- Si2(CN2)N2 (Aea2): r2SCAN+rVV10 volume 13.1 Å³ per atom
- molybdenum diphosphide (MoP2) (Cmc21): r²SCAN volume 14.8 Å³ per atom
- La6FeSn2 (P-62m): r²SCAN volume 31.8 Å³ per atom
- Na2HgGeTe4 (I-4): HSEsol volume 35.1 Å³ per atom
- NbRhSb (F-43m): r²SCAN volume 19.8 Å³ per atom
- RaTaSe3 (P63/mmc): r2SCAN+rVV10 volume 27.0 Å³ per atom
- Y5AlS4 (I4/m): r²SCAN volume 22.4 Å³ per atom
- Ce6HoO12 (R-3): r²SCAN volume 15.2 Å³ per atom
- KNa2GaO3 (Pnma): r2SCANh volume 14.3 Å³ per atom
- CoPd2 (I41/amd): r²SCAN volume 13.9 Å³ per atom
- Mn2AlCr3S8 (R-3m): r²SCAN volume 18.5 Å³ per atom
- AlGeSe3 (P-31m): optB86b-vdW volume 23.6 Å³ per atom
- ZrTi4N2 (R-3m): r²SCAN volume 13.9 Å³ per atom
- Sb4AsSe7 (P-3m1): rev-vdW-DF2 volume 26.3 Å³ per atom
- Ag2Cu2O3 (I41/amd): r2SCAN+U volume 13.3 Å³ per atom [experiment: volume = 13.22 Å³/atom (diffraction)]
- K2Cr3Te6 (C2/m): r2SCAN+rVV10 volume 30.5 Å³ per atom